DFT results

| compound | space group | functional | calculated bandgap energy [eV] | expt. |
|---|---|---|---|---|
| orthorhombic GaLaO3 | - | HSE06 | 5.42 | band gap = 4.4 eV |
| Ce3Pt3Sb4 | I-43d | HSE06 | 0.78 | band gap = 0.08 eV |
| tetragonal PbSc | I41/amd | r2SCAN | 0.00 | - |
| Re2Se3S | P-1 | HSE06 | 1.65 | - |
| LiMn16O32 | Pm | r2SCAN+U | 0.45 | - |
| cubic ordered Mg0.125Zn0.875Se | F-43m | HSE06 | 2.42 | - |
| Pb4RhSb3O13 | R3m | HSE06 | 1.38 | - |
| cubic ordered Mg0.25Zn0.75Se | P-43m | r2SCAN+rVV10 | 2.13 | - |